We ran r2SCAN+rVV10 on p-chloranil (C6Cl4O2) (at 4.5 GPa) and found that its volume per atom is 13.7 Å^3/atom. Measurements on C6Cl4O2 (P21/c) at ambient pressure find a volume of 16.71 Å³/atom (123 K, diffraction).
When Sc3Au2Zn2Ge2 [Cm, No. 8] is calculated with r2SCAN, the volume per atom is 18.0 Å^3/atom.
We ran r2SCAN on ZrNi2Si3 [I4/mmm, No. 139] and found that its volume per atom is 13.9 Å^3/atom.
When C2H8ClNOGe [P-1] is calculated with HSE06+D3, the volume per atom is 11.4 Å^3/atom.
We ran PET-OMAD-S (machine-learned potential) on NbPdSi [Pnma, No. 62] (-2.4% biaxial strain in the (010) plane) and found that its volume per atom is 14.5 Å^3/atom.
When BaCdBiF [P4/nmm] is calculated with PBEsol, the volume per atom is 26.0 Å^3/atom.
We ran PBEsol on MnFeCoPd [I-4m2, No. 119] (remark: not the ground state) and found that its volume per atom is 11.6 Å^3/atom.
We ran MACE-MPA-0 (machine-learned potential) on AuBiO2 [P63/mmc] and found that its volume per atom is 18.7 Å^3/atom.
We ran r2SCAN on MgTaO2 [C2/m] and found that its volume per atom is 10.0 Å^3/atom.
When Li2SiS3 [Cmc21, No. 36] is calculated with BEEF-vdW, the volume per atom is 19.7 Å^3/atom.
When LaIr2Zn2 [I4/mmm, No. 139] is calculated with N12, the volume per atom is 18.6 Å^3/atom.
When In2Bi3Sb [P-6m2, No. 187] is calculated with PET-MAD-S 1.6 (machine-learned potential), the volume per atom is 30.2 Å^3/atom.